DFT results

PdSnTe in Pca21; DFT-HSE06; calculated bandgap 0.00 eV
YMnCo in #74; DFT-r2SCAN; Re(ε) at 633 nm -3.6; imaginary part of the dielectric function at 633 nm 22
CaCo(AsO4)(OH) in #19; r2SCAN+U; calculated min. direct gap 2.95 eV
CuMnV4O12 in #5; r2SCAN+U; hole effective density of states (Nv) at 300 K 1e+21 cm^-3; energy separation to the next valence band of the same spin 0.44 eV; energy distance to the opposite-spin VBM 1.36 eV
HfMoSi in #62; DFT-r2SCAN; EFG tensor eigenvalue Vzz for Hf 7.29 ×10²¹ V/m²; (Vxx − Vyy)/Vzz at the Hf site 0.26; absolute value of eQV_zz/h at the hafnium nucleus 594 MHz; highest Hf NQR frequency 126 MHz; EFG tensor eigenvalue Vzz for Mo -6.38 ×10²¹ V/m²; (Vxx − Vyy)/Vzz at the Mo site 0.97
Sc2MgHf in #123; DFT-r2SCAN; λ at the reflectance dip 440 nm; dip reflectance 47 %
Y4CoAu3 in #123; DFT-r2SCAN; average Bader volume of Y 15.7 Å³; average Bader volume of Co 24.8 Å³; average Bader volume of Au 30.1 Å³
LaEuBr4 in #15; r2SCAN+rVV10; density of states at the Fermi level 0.13 per eV per atom
Ag2CuCoO4 in #10; r2SCAN+U; average electron effective mass 0.69 m_e
Ag5AuF6 in C2/m; r2SCAN shifted to the HSE06 gap; long-wavelength refractive index 2.10; electronic dielectric constant 4.41; RI at 589 nm 2.29; birefringence Δn at long wavelengths 0.124; 589 nm birefringence 0.197; direct absorption onset at α = 1 μm⁻¹ 2.30 eV
Ag3Bi3GeS8 in #166; DFT-r2SCAN; cell volume per atom 22.9 Å3/atom
Na3Ce2ZrSe6 in #12; r2SCAN+rVV10; average electron effective mass 0.78 m_e
ordered In0.375Ga0.625 in #123; DFT-r2SCAN; In 5s projected DOS at the Fermi level (states/eV per In atom) 0.14; In 5p projected DOS at the Fermi level (states/eV per In atom) 0.29; Ga 4s projected DOS at the Fermi level (states/eV per Ga atom) 0.13; Ga 4p projected DOS at the Fermi level (states/eV per Ga atom) 0.28
BiBeF5 in #15; DFT-r2SCAN; heat of formation -2.91 eV/atom
C5H10N2O8Zn in #2; r2SCAN+rVV10; cell volume per atom 9.2 Å3/atom; vs measured: volume = 9.56 Å³/atom (293 K, diffraction)
ordered Cu3Ta0.5Nb0.5Te4 in #115; r2SCAN+rVV10; absolute value of eQV_zz/h at the niobium nucleus 0.241 MHz; highest Nb NQR frequency 0.040 MHz
BaCu4Ga4 in #87; DFT-r2SCAN; Re(ε) at 633 nm -3.0; imaginary part of the dielectric function at 633 nm 30
Cs3Ca2CdCl9 in #164; DFT-r2SCAN; Eg (r2SCAN, no SOC) 5.18 eV
HoAcO3 in #62; DFT-r2SCAN; cell volume per atom 15.8 Å3/atom
Mg3Au2Al7 in R-3m; DFT-r2SCAN; optical reflectivity R at 450 nm 78 %; optical reflectivity R at 550 nm 78 %; optical reflectivity R at 633 nm 77 %; optical reflectivity R at 650 nm 77 %
Cu2MnSnTe2S2 in #5; DFT-r2SCAN; average Bader volume of Cu 15.5 Å³; average Bader volume of Mn 15.7 Å³; average Bader volume of Sn 22.6 Å³; average Bader volume of Te 37.0 Å³; average Bader volume of S 26.3 Å³
V2WRu9 in R3m; DFT-r2SCAN (remark: metallic, and in good metals electrons carry most of the heat); Pugh ratio (K/G) 2.18; longitudinal sound velocity 6.34 km/s; transverse speed of sound 3.39 km/s; average sound velocity 3.78 km/s; Debye characteristic temperature 471 K; minimum lattice thermal conductivity κ_min 1.3 W/(m K)
RuSbP in P21/c; DFT-r2SCAN; ⟨q_Bader⟩(Ru) -0.15 e; ⟨q_Bader⟩(Sb) 0.40 e; ⟨q_Bader⟩(P) -0.25 e
NbRh5Zn2 in #139; DFT-r2SCAN; heat of formation -0.49 eV/atom